## SrCaTe2 (P4/mmm)
r2SCAN+rVV10 results
energy above hull: 22 meV/atom
cohesive energy: 4.25 eV/atom
density: 4.59 g/cm³
formation energy with spin-orbit coupling: -1.953 eV/atom

## monoclinic Dy5Tc2O12 (C2/m)
r2SCAN meta-GGA results
electron effective mass: 20.00 m_e

## cubic FePt6Cu (Fm-3m)
r2SCAN meta-GGA results
magnetisation: 0.45 T
spin polarisation at Fermi level: 14 %
experiment: FePt6Cu (alloy, Pm-3m): saturation moment per atom = 0.5125 μB (5 K, SQUID magnetization at 5 T)

## hexagonal LaNiAs (P63/mmc)
r2SCAN meta-GGA results
absorption of a small sphere in water (400 to 700 nm): 16 μm²/μm³
absorption of a small sphere in water (700 to 1350 nm): 5.8 μm²/μm³

## stibioclaudetite (SbAsO3), recoil-free γ-ray resonance absorption by antimony-121
r2SCAN+rVV10 results
isomer shift against InSb (Sb): -4.26 mm/s
quadrupole coupling (Sb): 16.87 mm/s
field gradient Vzz (Sb): -38.5 ×10²¹ V/m²
field gradient's asymmetry (Sb): 0.23

## BaMg8Zn4 (I4/mmm)
r2SCAN meta-GGA results
plasma frequency: 4.34 eV
rms Fermi velocity: 6.45 ×10⁵ m/s
resistivity times mean free path: 18.4 ×10⁻¹⁶ Ω m²
lowest plasma frequency: 3.72 eV
highest plasma frequency: 5.37 eV
resistivity times mean free path along best axis: 12.9 ×10⁻¹⁶ Ω m²

## Rb2PbCdBr6 (Fm-3m)
r2SCAN+rVV10 results
distance to the next valence band: 0.79 eV

## monoclinic Li4Ca2MgSi2N6 (C2/m)
r2SCAN meta-GGA results
electron mass (along b): 0.37 m_e
electron mass (at 8° from the normal to the bc plane): 1.1 m_e
electron mass (at 8° from c): 3.2 m_e

## alpha-KB3H8
r2SCAN meta-GGA results
energy above hull: 55 meV/atom
cohesive energy: 3.43 eV/atom
density: 1.12 g/cm³

## rhombohedral GdBN2 (R-3c)
r2SCAN shifted to the HSE06 gap results
refractive index at 589 nm (across c): 2.52
refractive index at 589 nm (along c): 2.42

## monoclinic C8H4O4Zn (P21/c)
r2SCAN+rVV10 results
nearest neighbours (H–C): 1.08 Å
nearest neighbours (C–O): 1.25 Å
nearest neighbours (C–C): 1.38 Å
nearest neighbours (Zn–O): 1.93 Å

## NaCr2Cl6 (C2/m)
r2SCAN+U results
quadrupole coupling size (Cr): 19.0 MHz
highest NQR line (Cr): 9.50 MHz

## monoclinic La2CePuN4 (P2/m)
r2SCAN meta-GGA results
states at Fermi level with spin-orbit coupling: 0.59 per eV per atom

## triclinic C13H14Br2 (P-1)
r2SCAN+rVV10 results
energy above hull: 352 meV/atom
cohesive energy: 4.50 eV/atom
density: 1.81 g/cm³

## monoclinic Ni2Zn (P2/m)
r2SCAN meta-GGA results
mean Bader basin volume (Ni): 11.4 Å³
mean Bader basin volume (Zn): 10.8 Å³

## α-YbAlB4
r2SCAN meta-GGA results
interband ε2 (3 eV): 8.6
interband ε2 (5 eV): 8.8

## monoclinic LiTl(SeO4)2 (C2/m)
r2SCAN shifted to the HSE06 gap results
onset of direct absorption at 1 per μm: 4.06 eV
calculated onset above band gap: 0.89 eV
onset of direct absorption at 10 per μm: 4.53 eV
direct absorption at 589 nm: 0.00 per μm
efficiency of an ideal solar cell 0.5 μm thick by direct absorption: 0.9 %

## orthorhombic Rh2PtZn8 (Immm)
r2SCAN meta-GGA results
interband ε2 (3 eV): 8.6
interband ε2 (5 eV): 8.8

## Sc2Mg3Hf2 (Cmmm)
r2SCAN meta-GGA results
absorption of a small sphere in water (400 to 700 nm): 16 μm²/μm³
absorption of a small sphere in water (700 to 1350 nm): 3.3 μm²/μm³

## NiMn4O8 (C2/m)
HSE06 hybrid DFT results
calculated gap of one spin: 3.49 eV

## Ge2AsS2 (C2/m)
r2SCAN+rVV10 results
interband ε2 (3 eV): 9.7
interband ε2 (5 eV): 12

## Na3LiTi2F12 (P-421c)
r2SCAN meta-GGA results
electron density of states mass: 22 m_e
effective density of conduction states at 300 K: 2.6e+21 per cm³
distance to the next conduction band: 0.00 eV
hole mass: 45 m_e
hole density of states mass: 32 m_e
effective density of valence states at 300 K: 4.5e+21 per cm³

## monoclinic RbCeO(AsO4) (C2/c)
r2SCAN meta-GGA results
field gradient Vzz (As): -1.05 ×10²¹ V/m²
field gradient's asymmetry (As): 0.49
quadrupole coupling size (As): 7.86 MHz
highest NQR line (As): 4.09 MHz

## monoclinic Pd8GeBi2 (C2/m)
r2SCAN meta-GGA results
colour CIELAB (L*): 80
colour CIELAB (a*): 1
colour CIELAB (b*): 6
colour CIELAB (C*): 6